Crystal, Symmetry, System, measured, Method, Remark, Result
Mn3SnN, "R-3m, No. 166", "under biaxial strain of +2.4% in the (0001) plane, other dimensions fixed", -, DFT-PBE, -, ⟨d_NN⟩ 2.186 Å; minimum first-shell distance around N 2.021 Å; longest center-to-vertex distance in the N coordination polyhedron 2.021 Å
2H-SnS2, P-3m1, -0.8% biaxial strain in the (0001) plane, -, r2SCAN+D3(BJ), -, volume 23 Å³ per atom
Y3Si6N11, "P4bm, No. 100", P = 4.5 GPa, -, HSE06@PBE, -, computed lowest direct band-gap energy E_dir 4.514 eV
HInO2, "Pmn2_1, No. 31", -, "optical gap 3.7 eV (at an unstated temperature, by diffuse reflectance, on a powder)", GW (G0W0 from PBE), -, computed bandgap energy 3.0 eV
TiRhCoAl, "Pmmm, No. 47", -, -, DFT-PBE, -, magnetic moment 0.1 μ_B/atom
CdMg2ZnO4, "Amm2, No. 38", -, -, AM05, -, computed lowest direct band-gap energy E_dir 1.588 eV
SiH, P-3m1, "-3% biaxial strain in the (0001) plane, other dimensions held", -, rev-vdW-DF2, -, computed lowest direct band-gap energy E_dir 2.238 eV
HfZr2SiO8, "I-4, No. 82", -, -, SevenNet-0 (machine-learned potential), -, lowest optical phonon frequency at Γ (imaginary shown as negative) 61.52 cm-1
akimotoite (MgSiO3), R-3, "+3% biaxial strain in the (0001) plane, other dimensions held", "unstrained MgSiO3 (R-3): highest zone-centre phonon 802 cm⁻¹ (powder, 293 K, Raman spectroscopy)", DFT-PBEsol, without LO-TO splitting, ω_max(Γ) 728 cm-1
molybdenum(IV) sulfide (MoS2), -, "isolated sheet, +1.6% in-plane biaxial strain", -, REBO (force field), -, lowest optical phonon frequency at Γ (imaginary shown as negative) 281.4 cm-1
Mn2PCl, "P3m1, No. 156", -, -, DFT-PBEsol, not the ground state, magnetic moment 1.5 μ_B/atom
TaSi7C8, "R3m, No. 160", uniaxial [0001] strain of +0.8%, -, DFT-PBE, -, E_strained − E_unstrained 1.004 meV/atom; uniaxial tensile stress (negative in compression) 3.759 GPa